Computed values

[DFT (PBEsol)] La2ScInO6 (P4/mmm): electron effective mass = 0.70 electron masses
[SevenNet-0 (machine-learned potential)] KBiHf2O6 (Amm2): lowest optical phonon at the zone centre (negative if imaginary) = 40.45 cm⁻¹
[DFT (PBEsol)] orthorhombic CrB, +0.8% biaxial strain in the (001) plane: longest distance from Cr to its first shell of neighbours = 2.268 Å, strain normal to the (001) plane = -0.446 %
[DFT (PBE)] Ti3GeO8 (Cmmm), +2.4% biaxial strain in the (010) plane: lattice constant a = 6.664 Å, lattice constant b = 6.468 Å, lattice constant c = 6.058 Å, density = 4.378 g/cm³, mean distance to the nearest neighbour = 1.963 Å, shortest distance from Ge to its first shell of neighbours = 1.924 Å
[DFT (PBEsol)] beta-PtAl: bulk modulus = 203 GPa
[PBE+D3(BJ)] LiZr4N4Cl4 (R-3m), -0.75% biaxial strain in the (0001) plane: volume = 16.3 Å³ per atom
[DFT (PBEsol)] trigonal MgCd2ZnO4 (P3m1): lattice constant a = 3.400 Å, lattice constant c = 11.11 Å, density = 5.652 g/cm³, mean distance to the nearest neighbour = 2.038 Å
[DFT (PBE)] Y3InN4 (C2/m): lowest optical phonon at the zone centre (negative if imaginary) = 91.11 cm⁻¹, mean electronic relative permittivity = 9.248, long-wavelength refractive index (mean over directions) = 3.041
[PET-MAD-S 1.6 (machine-learned potential)] wurtzite AlN (P63mc) (remark: without LO-TO splitting): highest zone-center phonon = 733 cm⁻¹; vs experimental value: AlN (F-43m): highest zone-centre phonon = 646 cm⁻¹ (film, infrared spectroscopic ellipsometry)
[PET-OMat-S (machine-learned potential)] BC8 Ge, -1% biaxial strain in the (111) plane: energy relative to the unstrained cell = 1.487 meV/atom, mean in-plane stress, positive in tension = -1.136 GPa
[PET-OMat-S (machine-learned potential)] Ta2AgAl (Pmmm): formation energy = 0.04 eV per atom
[r2SCAN+D3(BJ)] trigonal Li2CuBr3 (P-3m1) (remark: doubtful: it includes the strain energy of another functional's geometry): formation energy = -1.36 eV per atom
[SevenNet-l3i5 (machine-learned potential)] KLaHf2O6 (Fm-3m): formation energy = -3.21 eV per atom
[DFT (PBEsol)] trigonal Ta3V3C2N (P3): volume = 12.0 Å³ per atom
[DFT (PBEsol)] hexagonal HgS (P6_3mc), -1% biaxial strain in the (10-10) plane: lattice constant c = 13.46 Å, density = 7.627 g/cm³, mean distance to the nearest neighbour = 2.540 Å, shortest distance from S to its first shell of neighbours = 2.540 Å, longest distance from S to its first shell of neighbours = 2.552 Å, strain normal to the (10-10) plane = 1.193 %; vs experimental value: unstrained HgS (cinnabar, P3121): density = 8.1 g/cm³
[SevenNet-0 (machine-learned potential)] tetragonal TaSbO5 (I4mm), at 6 GPa: volume = 17.8 Å³ per atom
[DFT (r2SCAN)] monoclinic ordered Sn0.625Ge0.375 (Cm), +3% uniaxial strain along [010], other dimensions held: mean distance to the nearest neighbour = 2.661 Å, shortest distance from Sn to its first shell of neighbours = 2.662 Å, longest distance from Sn to its first shell of neighbours = 2.859 Å
[EAM (force field)] Fe2Pt3Ni3 (P4mm): volume = 12.2 Å³ per atom
[DFT (PBEsol)] SnSi7C8 (Cm), -1% biaxial strain in the (001) plane: volume = 10.8 Å³ per atom
[HSE03] CaH4MgO4, sheet: computed band gap = 4.63 eV
[PET-OMat-S (machine-learned potential)] rhombohedral Li2GeWO6 (R-3), +3.6% biaxial strain in the (10-10) plane: volume = 10.4 Å³ per atom
[r2SCAN+rVV10] monoclinic Au2GeS3 (Cc): electron effective mass = 0.14 electron masses
[DFT (PBE)] monoclinic Y2In3BN6 (Cm), on the lattice of Sc2In3BN6: computed band gap = 0.71 eV
[PBE+D3(BJ)] LiTi3S6 (P-3m1): volume = 16.8 Å³ per atom